Simulation summary

| compound | symmetry | system | theory | remark | result | measured |
|---|---|---|---|---|---|---|
| IrN2 | P21/c | Te substituting for Ir, 1 in 16 | r2SCAN+D3(BJ)-ATM | - | net spin moment of the cell 1 μB; largest spin moment on one atom 0.220 μB | - |
| HgMg₂S₂Te | P3m1, no. 156 | - | DFT-r2SCAN | - | calculated band gap 0.64 eV | - |
| CuIrS₂ (copper iridium sulfide) | P2₁/m, no. 11 | (100) facet, 11.8 Å thick layer | DFT-HSE06 | - | ionization potential 5.87 eV | - |
| Ag4Sn | I4/m | (110) surface, 4.6 Å film | DFT-PBEsol | - | calculated band gap 0.00 eV | - |
| Co₂Pd₉Au intermetallic | P4/mmm, no. 123 | Fe substituting for Co, on 1 of 8 sublattice sites | DFT-r2SCAN | doubtful: it includes the strain energy of another functional's geometry | substitution energy -0.72 eV | - |
| CdAt₂ | P3̄m1, no. 164 | atomically thin sheet, 3-layer slab | rev-vdW-DF2 | - | calculated band gap 1.40 eV | - |
| Ta10Ga6C | P-31m | Pb substituting for Ga, 1 in 12 | DFT-HSE06 | - | density of states within about 0.4 eV of the Fermi level 0.344 states/eV per atom | - |
| MgScZn₃ intermetallic | Cmcm, no. 63 | (001) facet, 8.7 Å thick layer | OFR2 | - | density of states within about 0.2 eV of the Fermi level 0.757 states/eV per atom | - |
| LaZrNi₂Ge₂ (lanthanum zirconium nickel germanide) | P3̄m1, no. 164 | (112̄0) facet, 6.3 Å thick layer | DFT-HSE06 | - | calculated band gap 0.00 eV | - |
| CaScS2 | R-3m | neutral N interstitial, 28-atom cell, from the pure elements | DFT-HSE06 | doubtful: it includes the strain energy of another functional's geometry | formation energy 0.73 eV | - |
| PdAl | P213 | Cd substituting for Al, 1 in 16 | DFT-HSE06 | - | substitution energy 1.69 eV | - |
| Ni₅In intermetallic | Cmmm, no. 65 | - | GAM | doubtful: it includes the strain energy of another functional's geometry | formation energy -0.02 eV per atom | - |
| RhPdCuIn intermetallic | F4̄3m, no. 216 | neutral Pd vacancy, 32 atoms/cell | DFT-r2SCAN | - | mean outward shift of the defect site's first shell of neighbours -0.097 Å; largest shift of a host atom 0.155 Å | - |
| HfTaVC2 | R3m | - | DFT-r2SCAN | - | lattice constant a 3.129 Å; lattice constant c 22.09 Å; density 11.55 g/cm³; mean distance to the nearest neighbour 2.159 Å; shortest distance between two atoms 2.140 Å | - |
| SrAuZn₂Sn intermetallic | I4mm, no. 107 | - | PET-OMat-S (machine-learned potential) | - | bulk modulus 53 GPa | - |
| NiCu₃O₆ (nickel copper oxide) | Cmmm, no. 65 | N substituting for O (4-fold site), on 1 of 18 sublattice sites | DFT-r2SCAN | doubtful | lattice constant a 6.763 Å; lattice constant b 9.543 Å; lattice constant c 2.952 Å; mean distance from the doped site to its 2 nearest neighbours 1.909 Å; change in volume per atom -2.276 % | - |
| MgZnCd₃STe₄ | Cc, no. 9 | - | DFT-PBEsol | doubtful: it relaxed to a cell whose proportions differ from the given one's by over 8% | hole mass (harmonic mean over directions) 0.435 m_e; energy of mixing from Mg2Cd3STe4 and Zn2Cd3STe4 in the Imm2 structure 1.128 meV/atom | - |
| NaCd₄P₃ (sodium cadmium phosphide) | R3̄m, no. 166 | - | DFT-HSE06 | - | calculated band gap 0.65 eV | NaCd4P3 (R-3m): band gap = 1.0 eV (nanostructure, diffuse reflectance) |
| MgNb₂Ir₃ intermetallic | P4/mmm, no. 123 | (101) facet, 11.3 Å thick layer | rVV10 | - | work function 4.46 eV | - |
| triclinic CuWO4 | P-1 | Te substituting for Cu, 1 in 4 | PBEsol+DMFT | not the ground state | largest lasting moment of a d shell in the paramagnet 0.933 μB; largest instantaneous moment of a d shell 0.995 μB | - |
| YPt₉Ga₂ intermetallic | P4/mmm, no. 123 | neutral Pt vacancy (site 2 of 4), 24 atoms/cell | DFT-PBEsol | - | density of states within about 0.4 eV of the Fermi level 0.582 states/eV per atom | - |
| Sn3Ge3Si8 | P1 | neutral Si vacancy (site 1 of 8), 42-atom cell | DFT-r2SCAN | - | density of states within about 0.4 eV of the Fermi level 0.138 states/eV per atom | - |
| Pb₂AsI | R3m, no. 160 | S substituting for As, on 1 of 7 sublattice sites | r2SCAN+SOC | doubtful: it includes the strain energy of another functional's geometry | substitution energy -0.57 eV | - |
| CaGeO₃ perovskite | Pnma, no. 62 | Pd substituting for Ca, on 1 of 8 sublattice sites | MACE-MPA-0 (machine-learned potential) | - | substitution energy 7.74 eV | - |